DFT results

According to BLYP, Fe2 Ge3 (space group No. 116) has an E_form of 0.07 eV/atom.

At the vdW-DF3-opt2 level, hcp Re shows a G (polycrystalline average) of 180 GPa, an isotropic Young's modulus of 466 GPa, an isotropic Poisson's ratio of 0.295, a C11 of 632 GPa, a C12 of 277 GPa and a C13 of 226 GPa. Experimentally, it has a shear modulus of 178.6 GPa, a Young's modulus of 469 GPa (hcp), a Poisson's ratio of 0.26 (hcp), a C11 of 616 GPa (hcp), a C12 of 270 GPa (single crystal, 298 K, adiabatic) and a C13 of 207.8 GPa (hexagonal, single crystal, 298 K).

At the r2SCAN level, Cl2 Mo1 O1 (space group No. 12) shows a spin moment per Mo atom of 0.58 μ_B.

According to vdW-DF2, monoclinic WO2 (space group P21/c) has an E_form of -2.24 eV/atom. Experiment gives it a formation enthalpy of -590 kJ/mol (298 K).

At the r2SCAN+rVV10 level, Ca5(PO4)3F (space group P63/m) shows a bulk modulus B of 100 GPa. In the lab, it shows a bulk modulus of 94 GPa (fluorapatite, mineral, ultrasonic).

At the HSE06+D3 level, ZrSeS (space group P3m1) shows an a-axis length of 3.676 angstrom and a unit-cell parameter c of 5.791 angstrom.

At the PBE+D3 level, Ga1 Li1 O2 (space group No. 33) shows an ε∞ of 3.34. As measured, it has an electronic permittivity of 2.93 (along b, by spectroscopic ellipsometry).

According to rVV10, Mn1 O4 W1 (space group No. 13) has an E_form of -2.15 eV/atom. Measurements on Mn1 O4 W1 (P2/c) find a formation enthalpy of -312.5 kcal/mol, or -2.259 eV/atom (298 K, combustion calorimetry).

At the r2SCAN0 level, Ce1 Sn3 (space group No. 221) shows an E_form of -0.56 eV/atom. In the lab, it shows a formation enthalpy of -234 kJ/mol (give or take 0.021, by direct calorimetry).

At the r2SCAN level, Sr2InNbO6 (space group P21/c) (on the r2SCAN+rVV10 structure) (remark: of the electrons alone, at long wavelengths) shows a n of 2.08 and a birefringence Δn of 0.00941.

According to vdW-DF2, chalcopyrite CuInS2 (space group I-42d) has a mean atomic volume of 23.9 Å³ per atom. In experiments on CuInS2 (I-42d), the volume is 21.22 Å³/atom (diffraction).

According to BLYP, body-centered cubic Li has a mean atomic volume of 20.0 Å³ per atom. When it is measured, the volume is 21.05 Å³/atom (20 K, diffraction).